- vanadium(V) oxide (P-1), -2% [100] uniaxial strain: rVV10 (remark: doubtful) lattice constant a 4.197 Å, lattice constant c 6.743 Å, mean distance to the nearest neighbour 1.687 Å, shortest distance from O to its first shell of neighbours 1.602 Å
- epsilon-indium(III) sulfide, under 4 GPa pressure: r2SCAN meta-GGA lattice constant a 6.520 Å, lattice constant c 17.40 Å, density 5.069 g/cm³, mean distance to the nearest neighbour 2.529 Å, mean distance from the In site to its 6 nearest neighbours 2.602 Å; vs lab value: In2S3 (I41/amd) at ambient pressure: density 4.63 g/cm³; In2S3 (R-3c) at ambient pressure: a = 6.561, c = 17.57 Å (diffraction)
- AgKF2 (P63/mmc): r2SCAN meta-GGA lattice constant a 3.521 Å, lattice constant c 12.22 Å, density 4.681 g/cm³, mean distance to the nearest neighbour 2.524 Å, shortest distance from F to its first shell of neighbours 2.504 Å, longest distance from F to its first shell of neighbours 2.925 Å
- CrZnF6 (R-3), -1.2% [0001] uniaxial strain: HSE06 hybrid DFT lattice constant a 5.204 Å, lattice constant c 13.16 Å, density 3.734 g/cm³, mean distance to the nearest neighbour 1.843 Å, shortest distance from F to its first shell of neighbours 1.816 Å, longest distance from F to its first shell of neighbours 2.030 Å